DFT results

| Formula | Space group | System | expt. | Functional | Result |
|---|---|---|---|---|---|
| Ag4Be8Si3O16 | P-3m1 | - | - | HSE | ΔH_f -2.2 eV per atom |
| Sm2Ru2Sn | C2/c | (11-1) surface | - | r²SCAN | r²SCAN adsorption energy E_ads of molecularly adsorbed N2 -1.77 eV |
| Hf6BiTe | P4/mmm | - | - | r²SCAN | mean atomic volume 22 A^3/atom |
| MgBeSi2N4 | Pc | (100)-oriented surface | - | r²SCAN | surface energy γ 2.2 J/m2 |
| Nb5S2 | I4/mmm | (001)-oriented surface | - | r2SCAN+D4 | vacuum work function 4.2 eV |
| SiSe2 | P2/c | - | SiSe2 (phase not stated): band gap 2.4 eV | HSE | computed E_gap 2.8 eV |
| GaAsSe | R-3m | point defect H_i | - | r2SCAN+rVV10, against HSE06's band edges | donor transition level below the conduction band minimum 0.78 eV; acceptor charge transition level referenced to the VBM 0.18 eV; deepest defect transition level, from the nearer of the VBM and CBM 0.18 eV; formation energy of interstitial H⁺ with the Fermi level at the valence band maximum 1.48 eV |
| boron nitride | P63/mmc | - | density 2.27 g/cm³ (hexagonal, ceramic, sintered); BN (hexagonal (layered), P63/mmc): smallest direct gap 6.42 eV (film, 300 K, photocurrent excitation spectroscopy) | HSE06+D3 | computed smallest valence-to-conduction band separation at the same k-point 5.51 eV; crystallographic density D_x 2.17 g/cm³; E_compound − E_competing phases 41 meV/atom |